First-principles data

antiperovskite Y3InC
functional: PET-OMat-S (machine-learned potential)
V/N: 23.8 Å³/atom

trigonal GaAlP2 in P3m1, -0.8% [0001] uniaxial strain
functional: BLYP
V/N: 22.1 Å³/atom

PbSe, sheet, +1.2% biaxial strain in its plane
functional: DFT-PBEsol
hole conductivity effective mass (directional harmonic mean): 0.126 mₑ
E_strain: 3.419 meV atom⁻¹
avg. in-plane σ2D (tension > 0): 0.943 N/m

2H-SnS2 in P-3m1, +1.5% shear strain between [11-20] and [1-100]
functional: PBE+D3(BJ)
calculated direct band gap: 1.736 eV
experiment: unstrained SnS2 (CdI2 type, P-3m1): smallest direct gap 2.88 eV (single crystal, forbidden direct transitions, optical absorption)

MnFeNi6 in P4/mmm, +0.5% biaxial strain in the (001) plane
functional: DFT-PBEsol
cell parameter a: 3.518 Å
lattice constant c: 6.969 Å
mass per unit volume: 8.915 g/cm³
mean NN distance: 2.464 Å
minimum first-shell distance around Mn: 2.487 Å
longest Mn–X distance (X = first-shell neighbor): 2.495 Å

orthorhombic Ni2VSi in Pmm2
functional: DFT-PBE
calculated band gap Eg: 0.00 eV

tetragonal SnZnO2 in P4mm
functional: DFT (LDA)
V/N: 16.1 Å³/atom

orthorhombic WMo3Se8 in Pmm2, +0.75% [100] uniaxial strain
functional: GFN1-xTB (tight binding)
remark: doubtful: it relaxed to a cell whose proportions differ from the given one's by over 8%
V/N: 19.8 Å³/atom

trigonal Cu2InGaO4 in P-3m1
functional: DFT-PBE
cell parameter a: 3.178 Å
lattice constant c: 11.65 Å
mass per unit volume: 6.122 g/cm³
mean NN distance: 1.923 Å

orthorhombic GaAl3PSbAs2 in Amm2
functional: DFT-PBE
longest Al–X distance (X = first-shell neighbor): 2.625 Å

cubic TiMo in Pm-3m
functional: revPBE
average DOS within approximately ±0.2 eV of the Fermi level: 1.765 states/eV per atom
average Fermi velocity: 4.104 10⁵ m/s

cubic perovskite BaZrO3, external pressure of 1.5 GPa
functional: DFT-PBEsol
V/N: 14.5 Å³/atom
experiment: BaZrO3 (Pm-3m) at ambient pressure: volume 14.73 Å³/atom (diffraction)

fcc Ru
functional: PET-OMAD-S (machine-learned potential)
incompressibility: 327 GPa
experiment: Ru (P63/mmc): bulk modulus 320.8 GPa (300 K)

orthorhombic HfZr3S8 in Amm2
functional: rSCAN
calculated band gap Eg: 1.15 eV

monoclinic Cd2P2O7 in C2/m, external pressure of 3 GPa
functional: DFT (r2SCAN)
hole conductivity effective mass (directional harmonic mean): 1.406 mₑ

tetragonal Ba2AlTaO6 in P4/mmm, biaxially strained by -1% in the (001) plane
functional: DFT-PBEsol
remark: doubtful
me*: 0.40 mₑ

monoclinic IrNi3Si4 in Pm
functional: SevenNet-l3i5 (machine-learned potential)
lowest q = 0 optical phonon frequency ν_opt (minus sign if imaginary): 106.4 cm^-1

orthorhombic Ag5CuSn2 in Pmm2
functional: PET-OMat-S (machine-learned potential)
incompressibility: 74 GPa

GdY2O4Cl in P4/mmm, at 3 GPa
functional: DFT-PBE
largest single-site spin moment (m_max): 6.765 μ_B

orthorhombic Ta2O5 in Pmm2
functional: DFT-PBEsol
hole conductivity effective mass (directional harmonic mean): 1.839 mₑ

trigonal Sc2InN3 in P-3m1
functional: DFT (LDA)
remark: without LO-TO splitting
maximum zone-center phonon frequency (no LO-TO splitting): 630 cm^-1

ilmenite-type ZnSiO3 in R-3
functional: PBE0
calculated direct band gap: 6.436 eV

hexagonal MoSeTe in P6_3mc, biaxially strained by +1% in the (0001) plane
functional: PBE+D3(BJ)
εzz (z normal to the (0001) plane): -0.428 %

tetragonal WNbC2 in P4/mmm
functional: DFT (r2SCAN)
incompressibility: 351 GPa

orthorhombic ZrTiSi4 in Amm2, biaxially strained by +2.4% in the (001) plane
functional: DFT (r2SCAN)
average DOS within approximately ±0.2 eV of the Fermi level: 0.237 states/eV per atom

orthorhombic Li2PdSe2 in Immm
functional: DFT-PBEsol
remark: doubtful: the gap is so narrow that the bands may be inverted
me*: 0.28 mₑ

tetragonal Pb2TiTaO6 in I4/m
functional: DFT-PBE
V/N: 13.1 Å³/atom

hexagonal FeBC in P6_3mc, biaxially strained by +0.5% in the (11-20) plane
functional: DFT-PBE
cell parameter a: 2.732 Å
lattice constant c: 7.523 Å
mass per unit volume: 5.391 g/cm³
mean NN distance: 1.748 Å
minimum first-shell distance around Fe: 2.028 Å
longest Fe–X distance (X = first-shell neighbor): 2.349 Å

WMo3SeTe7 in Pm, +1% uniaxial strain along [100]
functional: PBE+D3(BJ)
cell parameter a: 6.300 Å
length of lattice vector b: 3.437 Å
lattice constant c: 13.26 Å
mass per unit volume: 8.359 g/cm³
mean NN distance: 2.708 Å
minimum first-shell distance around Se: 2.631 Å

tetragonal Hf4ZrTiSi2O16 in P-4m2
functional: DFT-PBE
remark: doubtful: it includes the strain energy of another functional's geometry
enthalpy of formation: -3.15 eV per atom

orthorhombic Mg2Cr2MnO8 in Pmn2_1
functional: PBE+U
enthalpy of formation: -2.32 eV per atom

orthorhombic InAl7N8 in Cmmm
functional: HSE06@PBE
calculated direct band gap: 5.216 eV